Computed values

Li2TaNbO6 in Amm2 / MACE-MPA-0 (machine-learned potential) / volume 15 Å³ per atom
NaCrSe2 in R-3m / SevenNet-l3i5 (machine-learned potential) / volume 21 Å³ per atom; vs lab value: volume = 20.50 Å³/atom (300 K, diffraction)